bismuthinite (bismuth trisulfide) in Pnma (+1.2% (001) biaxial strain) was studied in PET-OMat-S+D3(BJ) (machine-learned potential), where its volume equals 24.5 Å³/atom. As measured, unstrained Bi2S3 (Pnma) has a volume of 25.35 Å³/atom (diffraction).
La2Mg17 in R-3m was studied in PBEsol, where its volume equals 24.3 Å³/atom. As measured, La2Mg17 (P63/mmc) has a volume of 25.05 Å³/atom (diffraction).
Within PBEsol, titanium monosilicide in Cmmm (+1% (100) biaxial strain) is found to have a volume of 14.2 Å³/atom.
the Ta-W compound TaW in Cmmm was studied in MS2, where its volume equals 16.4 Å³/atom.
titanium nickel germanide (TiNiGe) in Pnma (6 GPa) was studied in r²SCAN, where its volume equals 13.3 Å³/atom.
ordered HgSe0.5Te0.5 in P3m1 was studied in Stillinger-Weber (force field), where its volume equals 30.8 Å³/atom.
Within SevenNet-0 (machine-learned potential), dhcp copper is found to have a volume of 11.8 Å³/atom. In experiments on Cu (Fm-3m), the volume is 11.81 Å³/atom (diffraction).
Within PBE, ordered In0.75Ga0.25Sb in R3m (+1.5% axial strain in the [0001] direction) is found to have a volume of 35.2 Å³/atom.